Computed values

r2SCAN+rVV10 gives substitutional chlorine on the tellurium site in 2H-tungsten ditelluride (P6₃/mmc) (substitution level 1/16) an a-axis lattice constant of 3.509 Å, a c-axis length of 14.27 Å, an average distance from the dopant site to its 3 nearest neighbors of 2.494 Å and a per-atom volume change ΔV/V_0 of -1.261 %. DFT (r2SCAN) predicts that substitutional strontium on the barium site in BaMgLa₂O₅ (Immm) (substitution level 1/5) has an a-axis lattice constant of 3.902 Å, a length of lattice vector b of 6.046 Å, a c-axis length of 11.89 Å and a per-atom volume change ΔV/V_0 of 0.075 %. DFT (r2SCAN) predicts that substitutional cadmium on the palladium site (15-fold site) in CaPd₁₂ (P6/mmm) (Cd doping level: 2.78%) has an a-axis lattice constant of 5.237 Å, a c-axis length of 9.059 Å, an average distance from the dopant site to its 15 nearest neighbors of 3.027 Å and a per-atom volume change ΔV/V_0 of 0.623 %. hybrid DFT (HSE06) predicts that YAlO₃ (yttrium orthoaluminate) (Pnma) has an a-axis lattice constant of 5.328 Å, a length of lattice vector b of 7.360 Å, a c-axis length of 5.166 Å, a density ρ of 5.373 g/cm3, a mean NN distance of 1.970 Å and a shortest nearest-neighbor distance of 1.896 Å. In experiments on YAlO3 (Pnma), a = 5.329, b = 7.37, c = 5.178 Å (single crystal, single-crystal X-ray diffraction, on the paper's own axes) and the density is 5.35 g/cm³ (orthorhombic perovskite). DFT (r2SCAN) predicts that NiAlP (F4̄3m) has an a-axis lattice constant of 5.431 Å, a density ρ of 4.837 g/cm3, a mean NN distance of 2.352 Å and a shortest nearest-neighbor distance of 2.352 Å. hybrid DFT (HSE06) gives ordered Sn₀.₂Ge₀.₈S₀.₄Te₀.₆ (Cm) an a-axis lattice constant of 7.647 Å, a length of lattice vector b of 4.091 Å and a c-axis length of 16.62 Å. DFT (r2SCAN) gives substitutional sodium on the calcium site in CaCu₂Zn₃ (P6/mmm) (substitution level 1/6) an a-axis lattice constant of 5.198 Å, a c-axis length of 4.101 Å, an average distance from the dopant site to its 18 nearest neighbors of 3.195 Å and a per-atom volume change ΔV/V_0 of -0.323 %. DFT-PBEsol predicts that MnFe₅Ni₄ (P4mm) has an a-axis lattice constant of 2.437 Å, a c-axis length of 18.11 Å, a density ρ of 8.779 g/cm3, a mean NN distance of 2.437 Å and a shortest nearest-neighbor distance of 2.437 Å. DFT (r2SCAN) predicts that substitutional vanadium on the tungsten site in Cr₂Ti₂WC₅ (R3̄m) (substitution level 1/4) has an a-axis lattice constant of 3.015 Å, a c-axis length of 36.45 Å, an average distance from the dopant site to its 6 nearest neighbors of 2.125 Å and a per-atom volume change ΔV/V_0 of -0.808 %. DFT-PBEsol predicts that substitutional nickel on the cobalt site (site 2 of 3) in LuCo₃ (C2/m) (substitution level 1/27) has an a-axis lattice constant of 8.382 Å, a length of lattice vector b of 4.838 Å, a c-axis length of 8.398 Å, an average distance from the dopant site to its 6 nearest neighbors of 2.397 Å and a per-atom volume change ΔV/V_0 of -0.007 %. r2SCAN+rVV10 predicts that Ge₂BiSb₃Te₈ (Pm) has an a-axis lattice constant of 7.391 Å, a length of lattice vector b of 4.265 Å, a c-axis length of 14.27 Å, a density ρ of 6.525 g/cm3, a mean NN distance of 2.957 Å and a β (conventional cell) of 99.96 degrees. DFT (r2SCAN) gives substitutional copper on the palladium site (site 1 of 3) in Pd₃Ni₅Ge₄ (Pm) (substitution level 1/6) an a-axis lattice constant of 5.071 Å, a length of lattice vector b of 3.706 Å, a c-axis length of 8.224 Å, an average distance from the dopant site to its 13 nearest neighbors of 2.724 Å and a per-atom volume change ΔV/V_0 of -1.187 %. DFT (r2SCAN) gives Mg₃Pb₅S₇Se (Cm) an a-axis lattice constant of 6.953 Å, a length of lattice vector b of 4.015 Å and a c-axis length of 27.08 Å. DFT-PBEsol predicts that P substituting for S in PuS (Fm-3m) (1 in 16) has an a-axis lattice constant of 5.514 Å, an average distance from the dopant site to its 6 nearest neighbors of 2.761 Å and a per-atom volume change ΔV/V_0 of 0.400 %. DFT (r2SCAN) predicts that substitutional iron on the indium site (site 2 of 3) in In₃P₂As (P4̄m2) (substitution level 1/24) has an a-axis lattice constant of 4.212 Å, a c-axis length of 17.82 Å, an average distance from the dopant site to its 4 nearest neighbors of 2.416 Å and a per-atom volume change ΔV/V_0 of -1.066 %. hybrid DFT (HSE06) predicts that Ba₂MgN₆Ge₆O₆ (R3̄) has an a-axis lattice constant of 8.202 Å, a c-axis length of 16.55 Å, a density ρ of 4.726 g/cm3, a mean NN distance of 1.857 Å and an average bond length from Ba to its 6 closest atoms of 2.848 Å. DFT-PBEsol gives Ti substituting for Ta in GdTaO4 (P2/c) (12.5% Ti) an a-axis lattice constant of 5.130 Å, a length of lattice vector b of 5.457 Å, a c-axis length of 5.334 Å, an average distance from the dopant site to its 6 nearest neighbors of 2.014 Å and a per-atom volume change ΔV/V_0 of -0.607 %. DFT (r2SCAN) predicts that CuCoNiS4 (Imma) has an a-axis lattice constant of 6.675 Å, a length of lattice vector b of 6.743 Å and a c-axis length of 9.459 Å. DFT (r2SCAN) predicts that substitutional bismuth on the antimony site (site 2 of 2) in B₅P₂AsSb₂ (R3m) (substitution level 1/6) has an a-axis lattice constant of 3.464 Å, a c-axis length of 42.58 Å, an average distance from the dopant site to its 4 nearest neighbors of 2.272 Å and a per-atom volume change ΔV/V_0 of 0.899 %. DFT (r2SCAN) gives Ac substituting for Ba in Ba2LaTaO6 (R-3) (1 in 8) an a-axis lattice constant of 6.165 Å, a c-axis length of 14.71 Å, an average distance from the dopant site to its 3 nearest neighbors of 2.565 Å and a per-atom volume change ΔV/V_0 of -0.329 %. DFT (r2SCAN) predicts that substitutional lead on the bismuth site in Li₂AgBiCl₆ (R3) (substitution level 1/4) has an a-axis lattice constant of 6.663 Å, a c-axis length of 18.20 Å, an average distance from the dopant site to its 6 nearest neighbors of 2.816 Å and a per-atom volume change ΔV/V_0 of 0.491 %. hybrid DFT (HSE06) predicts that ordered In₀.₂₅Ga₀.₇₅P₀.₇₅As₀.₂₅ (R3m) has an a-axis lattice constant of 3.970 Å, a c-axis length of 39.20 Å, a density ρ of 4.580 g/cm3, a mean NN distance of 2.411 Å and a shortest nearest-neighbor distance of 2.370 Å. DFT (r2SCAN) gives substitutional bismuth on the tellurium site in K₂TeBr₄I₂ (I4/m) (substitution level 1/4) an a-axis lattice constant of 7.673 Å, a c-axis length of 11.46 Å, an average distance from the dopant site to its 6 nearest neighbors of 2.874 Å and a per-atom volume change ΔV/V_0 of 0.470 %. r2SCAN+D3(BJ) gives BiAsSe (C2/m) an a-axis lattice constant of 5.797 Å, a length of lattice vector b of 5.663 Å, a c-axis length of 10.09 Å, a density ρ of 7.275 g/cm3, a mean NN distance of 2.666 Å and an average bond length from Bi to its 5 closest atoms of 2.903 Å. hybrid DFT (HSE06) gives NaInP (P1̄) an a-axis lattice constant of 4.113 Å, a length of lattice vector b of 5.543 Å, a c-axis length of 7.296 Å, a density ρ of 3.701 g/cm3, a mean NN distance of 2.700 Å and an average bond length from P to its 7 closest atoms of 2.861 Å. DFT (r2SCAN) predicts that Hf₂GaN (R3̄m) has an a-axis lattice constant of 3.201 Å, a c-axis length of 20.78 Å, a density ρ of 11.90 g/cm3, a mean NN distance of 2.398 Å and a shortest nearest-neighbor distance of 2.241 Å. DFT (r2SCAN) predicts that Mg₃Si₂ (P4/mbm) has an a-axis lattice constant of 6.860 Å, a c-axis length of 4.029 Å, a density ρ of 2.261 g/cm3, a mean NN distance of 2.604 Å and an avg. NN distance (Si) of 2.330 Å. DFT (r2SCAN) gives substitutional chromium on the tantalum site in L12 TaCo₃ (substitution level 1/8) an a-axis lattice constant of 3.582 Å, an average distance from the dopant site to its 12 nearest neighbors of 2.464 Å and a per-atom volume change ΔV/V_0 of -1.524 %. DFT (r2SCAN) predicts that LaPdIn (P6̄2m) has an a-axis lattice constant of 7.701 Å, a c-axis length of 4.237 Å, a density ρ of 8.244 g/cm3, a mean NN distance of 2.963 Å and a shortest nearest-neighbor distance of 2.824 Å. Experimentally, it has a = 7.729, c = 4.135 Å (Fe2P type). DFT (r2SCAN) predicts that Ba₂Ti₆O₁₃ (C2/m) has an a-axis lattice constant of 14.98 Å, a length of lattice vector b of 3.950 Å and a c-axis length of 9.091 Å. r2SCAN+rVV10 gives substitutional scandium on the selenium site in beta-indium monoselenide (P6₃/mmc) (substitution level 1/16) an a-axis lattice constant of 4.009 Å, a c-axis length of 16.59 Å, an average distance from the dopant site to its 3 nearest neighbors of 2.839 Å and a per-atom volume change ΔV/V_0 of -2.835 %. DFT (r2SCAN) predicts that Mo substituting for Ta in Ti3TaRu2 (P4/mmm) (1 in 4) has an a-axis lattice constant of 3.072 Å, a c-axis length of 9.706 Å, an average distance from the dopant site to its 14 nearest neighbors of 2.959 Å and a per-atom volume change ΔV/V_0 of -0.860 %.